DFT results

In experiments on Cu3ScS3 (trigonal, P-3), the band gap is 1.86 eV (thermal gap from conductivity). With HSE06, we obtain for Cu3ScS3 (space group P-31c) a computed smallest direct gap of 2.20 eV.
With r²SCAN, we obtain for ErAuIn (space group P-62m) an Er d DOS at E_F of 0.42 per eV per Er atom.
In the lab, KFeS2 (C2/c) shows a volume of 24.80 Å³/atom (diffraction). With HSE06, we obtain for KFeS2 (space group C2/c) a volume of 26.4 A^3/atom.
Calculations on Zr2Cu (space group I4/mcm) with r²SCAN yield a magnetic moment per atom of 0.00 Bohr magnetons per atom.
Calculations on Ba2AgBS4 (space group Amm2) with r2SCAN+rVV10 yield a computed electronic band gap of 2.17 eV.
Calculations on YFeCoGe2 (space group I-4m2) with r²SCAN yield a formation energy of -0.48 eV/atom.
Calculations on Ag3BiS3 (space group R3c) with r2SCAN with spin-orbit coupling yield a r2SCAN spin splitting at the valence band maximum of 0.000 meV, a Rashba spin-orbit coupling strength at the top of the valence band in r2SCAN of 0.11 eV Å, a r²SCAN VB-edge uniaxial spin fraction of 50 %, an overall weight of one spin axis in the VB-edge spin texture with the r2SCAN meta-GGA of 50 % and a r²SCAN spin-splitting energy ΔE at the CBM of 396 meV.
When As (R-3m) is measured, the cohesive energy is 285.3 kJ/mol. When As (α, R-3m) is measured, the density is 5.727 g/cm³ (293 K). Calculations on As (space group I41/amd) with PBE yield a ρ_calc of 6.14 g/cc, a signed distance to the hull of all other phases (positive above) of 234 meV/atom, a cohesion energy of 2.73 eV/atom and a N(E_F) of 0.45 per eV per atom.
With PET-MAD, harmonic (on a structure that the potential relaxed and DFT didn't), we obtain for AgBiTe2 (space group P63mc) a minimum optical mode frequency at Γ from a machine-learning force field (MLFF, imaginary modes negative) of -4 cm^-1, a ML-potential frequency of the top Gamma-point phonon excluding the LO shift of 151 cm^-1, a lowest phonon frequency at cell-doubling wavevectors from a machine-learning potential (negative if imaginary) of 5 cm^-1 and a highest phonon wavenumber calculated with a machine-learning force field of 151 cm^-1.
Calculations on Te4I2Br2 (space group Cm) with r2SCAN+rVV10 yield a volume of 37.2 A^3/atom.
With PBE, we obtain for EuPtSi (space group P213) a ρ_calc of 9.33 g/cc, a signed distance to the hull of all other phases (positive above) of -105 meV/atom, a cohesion energy of 5.06 eV/atom and a N(E_F) of 0.70 per eV per atom.
Measurements on FeF3 (R-3c) find a volume of 12.98 Å³/atom (diffraction). Calculations on FeF3 (space group R-3) with r2SCAN+U yield a volume of 14.1 A^3/atom.
With r²SCAN, we obtain for Bi2MnS4 (space group C2/m) a magnetic moment per atom of 0.00 Bohr magnetons per atom.
With HSE06, we obtain for CrTiO3 (space group R3c) a computed smallest direct gap of 2.00 eV and a ρ_calc of 4.88 g/cc.
Calculations on EuNi5H3 (space group P6mm) with r²SCAN yield a site magnetic moment (max.) of 6.55 μ_B, a magnetic polarization J of 0.00 T and an absolute value of the spin polarization at E_F of 0.0 %.
With HSEsol, we obtain for LiClO4 (space group I-42m) a computed electronic band gap of 8.28 eV.
With r²SCAN, we obtain for KLi(N3)2 (space group C2/c) a volume of 14.8 A^3/atom.
Calculations on KPSe2S (space group Immm) with HSE06 yield a computed smallest direct gap of 1.93 eV.
With r2SCAN+rVV10, we obtain for Na2BaSe2 (space group Pnma) a magnetic moment per atom of 0.00 Bohr magnetons per atom.
Calculations on LiBa2O2Br (space group P3m1) with r2SCAN+rVV10 yield a ρ_calc of 4.47 g/cc, a signed distance to the hull of all other phases (positive above) of 120 meV/atom and a cohesion energy of 4.68 eV/atom.
Calculations on MgFe2SiN4 (space group Pmn21) with r²SCAN yield a ρ_calc of 4.15 g/cc, a signed distance to the hull of all other phases (positive above) of 46 meV/atom and a cohesion energy of 5.07 eV/atom.
With r²SCAN, we obtain for CsGdZnO3 (space group Cmcm) a ρ_calc of 6.01 g/cc, a signed distance to the hull of all other phases (positive above) of 22 meV/atom and a cohesion energy of 4.85 eV/atom.
With PBE, we obtain for Hf2ZnB2 (space group P-6m2) a magnetic moment per atom of 0.00 Bohr magnetons per atom.
Calculations on Si2O3Br2 (space group Ccc2) with r2SCAN+rVV10 yield a ρ_calc of 2.68 g/cc, a signed distance to the hull of all other phases (positive above) of 43 meV/atom and a cohesion energy of 5.26 eV/atom.
Calculations on Na5(BF4)2F3 (space group P3) with r²SCAN yield a computed smallest direct gap of 6.95 eV.
With HSE06, we obtain for CsHSO4·H2O (space group P1) a computed electronic band gap of 7.23 eV.
Calculations on LiLuAs (space group P4/nmm) with PBE yield a magnetic moment per atom of 0.00 Bohr magnetons per atom.
With AFQMC on the volume (with the RPA's size correction and r2SCAN's curve), we obtain for cubic MgZrF6 an AFQMC atomic volume of 15.74 A^3/atom and an AFQMC bulk modulus of 82 GPa.
Calculations on Ba3Th2O7 (space group I4/mmm) with HSE06 yield a volume of 19.6 A^3/atom.
Experimentally, LiGaGe (P63mc) has a density of 4.84 g/cm³ (hexagonal, from lattice constants). With r²SCAN, we obtain for LiGaGe (space group P63mc) a ρ_calc of 4.85 g/cc, a signed distance to the hull of all other phases (positive above) of 9 meV/atom, a cohesion energy of 3.08 eV/atom and a N(E_F) of 0.01 per eV per atom.
Calculations on Na3Cr2H9 (space group R3m) with r²SCAN yield a magnetic moment per atom of 0.00 Bohr magnetons per atom.
With HSE06, we obtain for KYBe4N4 (space group I4/mcm) a computed smallest direct gap of 3.30 eV.